DFT results

With mBJ, we obtain for Cd1 O3 Zn2 (P2₁) a theoretical max. energy gap near EF of 1.957 eV and a theoretical E_LUMO − E_HOMO of 1.957 eV. Calculations on Cl6 Cr1 Cs1 V1 (P312) with HSE06 (remark: doubtful) yield a theoretical max. energy gap near EF of 1.891 eV. With SOGGA11-X, we obtain for a neutral zinc vacancy (VZn) (site 2 of 3) in As1 Cl3 Zn3 (Pm) (28 atoms per supercell) a theoretical max. energy gap near EF of 3.662 eV and a theoretical E_LUMO − E_HOMO of 3.662 eV. Calculations on tellurium replacing hafnium (TeHf) in Hf1 S3 (P2₁/m) (1 in every 8 substituted) with r²SCAN+D3(BJ) yield a theoretical max. energy gap near EF of 1.434 eV and a theoretical E_LUMO − E_HOMO of 1.434 eV. Experiment gives undoped Hf1 S3 (ZrSe3 type, P21/m) an optical gap of 1.95 eV (diffuse reflectance spectroscopy). With r²SCAN+D3(BJ), we obtain for a neutral scandium vacancy (VSc) (site 2 of 2) in In1 N3 Sc2 (C2/c) (36 atoms per supercell) (remark: doubtful: a missing or small moment may come from starting with too little spin, or none) a theoretical max. energy gap near EF of 2.092 eV. Calculations on sulfur replacing phosphorus (SP) in Cd1 Ge2 Mg1 P4 (I4̄) (1 in every 16 substituted) with HSE06 yield a theoretical max. energy gap near EF of 1.466 eV and a theoretical E_LUMO − E_HOMO of 0.000 eV. Calculations on a neutral carbon interstitial (Cᵢ) in C3 Si2 Ti1 (Cm) (48 atoms per supercell) with DD-r²SCANH yield a theoretical max. energy gap near EF of 1.686 eV and a theoretical E_LUMO − E_HOMO of 1.686 eV. Calculations on rhodium replacing lutetium (RhLu) in Lu1 O4 Ta1 (P2/c) (1 in every 4 substituted) with CAM-B3LYP yield a theoretical max. energy gap near EF of 6.956 eV and a theoretical E_LUMO − E_HOMO of 6.956 eV. With RS-DDH, we obtain for hexagonal CdTe a theoretical max. energy gap near EF of 1.605 eV and a theoretical E_LUMO − E_HOMO of 1.605 eV. Experimentally, CdTe (P63mc) has a band gap of 1.47 eV (film, UV-Vis absorption). With HSE06, we obtain for a neutral sulfur vacancy (VS) (site 5 of 8) in Be1 Cd1 S4 Zn2 (Cm) (32 atoms per supercell) a theoretical max. energy gap near EF of 2.499 eV and a theoretical E_LUMO − E_HOMO of 2.499 eV. With PBE0, we obtain for a neutral phosphorus vacancy (VP) in As1 P2 Rb2 (Fmmm) (30 atoms per supercell) a theoretical max. energy gap near EF of 1.268 eV, a theoretical E_LUMO − E_HOMO of 1.268 eV, a net spin magnetization integrated over the cell of 1 μB and a max. atomic spin moment ms of 0.166 μB. Calculations on La1 S4 Tl5 (P1̄) with DD-RSH-CAM yield a theoretical max. energy gap near EF of 1.562 eV and a theoretical E_LUMO − E_HOMO of 1.562 eV. Calculations on a neutral sulfur vacancy (VS) (site 2 of 5) in Mo4 S5 Se1 Te2 (Pm) (24 atoms per supercell) with HISS yield a theoretical max. energy gap near EF of 0.370 eV and a theoretical E_LUMO − E_HOMO of 0.370 eV. Calculations on As2 Ga1 In3 Sb2 (Pmm2) with PBE0 yield a theoretical max. energy gap near EF of 0.621 eV and a theoretical E_LUMO − E_HOMO of 0.621 eV. With HSE06, we obtain for K substituting for Sr in tetragonal SrTiO3 (I4/mcm) (1 in 8) (remark: doubtful: the moment doesn't fit the electron count, so bands are partly filled on this k-mesh) a theoretical max. energy gap near EF of 3.100 eV, a theoretical E_LUMO − E_HOMO of 0.000 eV, a net spin magnetization integrated over the cell of 0.500 μB and a max. atomic spin moment ms of 0.041 μB. Measurements on undoped SrTiO3 (perovskite, I4/mcm) find a band gap of 3.26 eV (single crystal, 3 K, optical absorption). With r²SCANh, we obtain for Ruddlesden-Popper Sr2TiO4 (I4/mmm) a theoretical max. energy gap near EF of 3.297 eV and a theoretical E_LUMO − E_HOMO of 3.297 eV. Measurements on it find a band gap of 3.5 eV (powder, UV-Vis against BaSO4). With LDA, we obtain for F6 Pd1 Tl2 (Fm3̄m) a theoretical max. energy gap near EF of 1.427 eV and a theoretical E_LUMO − E_HOMO of 1.427 eV. Calculations on aluminum replacing silicon (AlSi) (site 1 of 3) in Ge7 Si3 (Cm) (1 in every 9 substituted) with HSE06 yield a theoretical max. energy gap near EF of 0.887 eV and a theoretical E_LUMO − E_HOMO of 0.000 eV. Calculations on rhodium replacing copper (RhCu) in C1 Cu1 N1 S1 (P6₃mc) (doped with 25% rhodium) with TM yield a theoretical max. energy gap near EF of 0.625 eV and a theoretical E_LUMO − E_HOMO of 0.000 eV. When undoped C1 Cu1 N1 S1 (P63mc) is measured, the band gap is 3.6 eV. Calculations on arsenic replacing sulfur (AsS) in a sheet of P1 S1 Y1 Zn1 (1 in every 8 substituted) with HISS (remark: doubtful) yield a theoretical max. energy gap near EF of 1.052 eV. With HSE06, we obtain for chlorine replacing selenium (ClSe) (site 1 of 3) in wurtz-stannite MgCu₂SiSe₄ (1 in every 16 substituted) a theoretical max. energy gap near EF of 1.182 eV, a theoretical E_LUMO − E_HOMO of 1.182 eV, a net spin magnetization integrated over the cell of 1 μB and a max. atomic spin moment ms of 0.289 μB. Calculations on silicon replacing gallium (SiGa) in Cu1 Ga2 Li1 Se4 (I4̄2m) (1 in every 10 substituted) with r2SCAN yield a theoretical max. energy gap near EF of 0.760 eV and a theoretical E_LUMO − E_HOMO of 0.000 eV. With PBEsol, we obtain for Bi substituting for Te in K2SnSeTe (P21/m) (25% Bi) (remark: doubtful) a theoretical max. energy gap near EF of 0.551 eV. Calculations on cesium replacing barium (CsBa) in Ba4 O3 (P4̄3m) (1 in every 16 substituted) with HSE06 (remark: doubtful: a hybrid seldom loses a moment, so this one has probably kept a false state from its start) yield a theoretical max. energy gap near EF of 1.673 eV, a theoretical E_LUMO − E_HOMO of 0.000 eV, a net spin magnetization integrated over the cell of 0.000 μB and a max. atomic spin moment ms of 0.000 μB. Calculations on Al1 F6 Fe1 (P3̄1c) with PBEsol yield a theoretical max. energy gap near EF of 1.825 eV and a theoretical E_LUMO − E_HOMO of 1.825 eV. Calculations on a neutral oxygen interstitial defect (Oᵢ) in Ga1 La3 Mn1 S7 (P6₃) (24 atoms per supercell) with HSE06 (remark: not the ground state) yield a theoretical max. energy gap near EF of 2.694 eV, a theoretical E_LUMO − E_HOMO of 2.694 eV, a net spin magnetization integrated over the cell of 10 μB and a max. atomic spin moment ms of 4.445 μB. Calculations on α-cristobalite SiO₂ (P4₁2₁2) with SG4 yield a theoretical max. energy gap near EF of 5.745 eV and a theoretical E_LUMO − E_HOMO of 5.745 eV. Measurements on SiO2 (phase not stated) find a band gap of 9.0 eV (300 K). With DD-r²SCANH, we obtain for a neutral Li interstitial in Ba2Zr3O8 (C2/m) (26-atom cell) a theoretical max. energy gap near EF of 5.592 eV and a theoretical E_LUMO − E_HOMO of 0.000 eV. Calculations on a neutral fluorine vacancy (VF) (site 3 of 3) in F8 Mn3 Zn1 (C222) (36 atoms per supercell) with HSE06 (remark: not the ground state) yield a theoretical max. energy gap near EF of 1.872 eV, a theoretical E_LUMO − E_HOMO of 1.872 eV, a net spin magnetization integrated over the cell of 44 μB and a max. atomic spin moment ms of 4.491 μB. With HSE06, we obtain for a neutral Hf vacancy in Hf2ZrTiO8 (C2/m) (36-atom cell) a theoretical max. energy gap near EF of 1.996 eV, a theoretical E_LUMO − E_HOMO of 0.694 eV, a net spin magnetization integrated over the cell of 4 μB and a max. atomic spin moment ms of 0.602 μB. Calculations on lutetium replacing scandium (LuSc) in K1 Rb1 S4 Sc2 (P6̄m2) (1 in every 8 substituted) with HSE06 yield a theoretical max. energy gap near EF of 2.882 eV and a theoretical E_LUMO − E_HOMO of 2.882 eV. Calculations on antimony replacing bismuth (SbBi) (site 2 of 3) in Ba1 Bi4 Mg2 Sr1 (I4mm) (1 in every 20 substituted) with HISS (remark: doubtful: the k-points may have missed a band edge, or a crossing of bands) yield a theoretical max. energy gap near EF of 0.228 eV and a theoretical E_LUMO − E_HOMO of 0.228 eV.